Benchmark for orthorhombic FeAlO3

Net moment
- calculated, r2SCAN+U: 0 μB/atom
- calculated, r2SCAN: 0 μB/atom
- measured: 0.08 μB (saturation moment per atom, orthorhombic, powder, approximate, spontaneous magnetization per Fe)

Volume
- calculated, r2SCAN: 9.82 Å³/atom
- calculated, r2SCAN+U: 9.89 Å³/atom
- measured: 9.85 Å³/atom (298 K, diffraction)
- measured: 9.82 Å³/atom (30 K, diffraction)